With BLYP, we obtain for orthorhombic RuNbO4 (space group Cmmm, No. 65) a net magnetic moment μ of 0.15 Bohr magnetons per atom.
Calculations on tetragonal FePt3 (space group P4/mmm, No. 123) (biaxially strained by +0.75% in the (001) plane) with DFT-PBE yield a net magnetic moment μ of 0.00 Bohr magnetons per atom. In the lab, unstrained FePt3 (disordered, Fm-3m) shows a saturation moment per atom of 1 μB (disordered by plastic deformation, 24.9 at.% Fe).
Calculations on orthorhombic CoRhNi2Cu2 (space group Pmm2, No. 25) with DFT-PBEsol yield a net magnetic moment μ of 0.60 Bohr magnetons per atom.
With AM05, we obtain for L10 FeNi (space group P4/mmm) a net magnetic moment μ of 1.58 Bohr magnetons per atom. When Fe0.5Ni0.5 (alloy, Fm-3m) is measured, the saturation moment per atom is 1.56 μB (single crystal, 300 K, disordered, volume magnetization).
With DFT-PBEsol, we obtain for cubic MnNiAgGe (space group F-43m, No. 216) a net magnetic moment μ of 1.01 Bohr magnetons per atom.
Calculations on hexagonal ZrVZn (space group P-62c, No. 190) with DFT-PBE yield a net magnetic moment μ of 0.00 Bohr magnetons per atom.
Calculations on rhombohedral CoPd (space group R-3m, No. 166) with revPBE yield a net magnetic moment μ of 1.07 Bohr magnetons per atom. Experiment gives CoPd (alloy, Fm-3m) a saturation moment per atom of 1.165 μB (magnetic induction).
Calculations on tetragonal MnFeCoPd (space group P4mm, No. 99) with WC yield a net magnetic moment μ of 1.71 Bohr magnetons per atom.
Calculations on tetragonal BaSrMn2O6 (space group P4/mmm, No. 123) with DFT-PBEsol (remark: not the ground state) yield a net magnetic moment μ of 0.60 Bohr magnetons per atom.
Calculations on B2 MnZn (space group Pm-3m) with DFT-PBE (remark: not the ground state) yield a net magnetic moment μ of 1.46 Bohr magnetons per atom.
Calculations on rhombohedral Sr3VMnO8 (space group R3m, No. 160) (biaxially strained by +2% in the (0001) plane) with LDA+U yield a net magnetic moment μ of 0.15 Bohr magnetons per atom.
With DFT-PBE, we obtain for Mn3NiN (space group Pm-3m) (+1.5% uniaxial strain along [001]) a net magnetic moment μ of 1.51 Bohr magnetons per atom.
Calculations on CuCo2O4 (space group R3m) (+1% uniaxial strain along [0001]) with DFT-PBEsol yield a net magnetic moment μ of 0.15 Bohr magnetons per atom.
Calculations on hexagonal MgMn6Sn6 (space group P6/mmm, No. 191) (ferromagnetic order) with DFT-PBEsol yield a net magnetic moment μ of 1.03 Bohr magnetons per atom.
Calculations on cubic iron monoselenide (FeSe) (space group Fm-3m, No. 225) with DFT-r2SCAN (remark: not the ground state) yield a net magnetic moment μ of 1.91 Bohr magnetons per atom.
Calculations on rhombohedral LaCr2BO6 (space group R32, No. 155) ([1-100]–[0001] shear strain: +1.5%) with DFT-PBE yield a net magnetic moment μ of 0.00 Bohr magnetons per atom.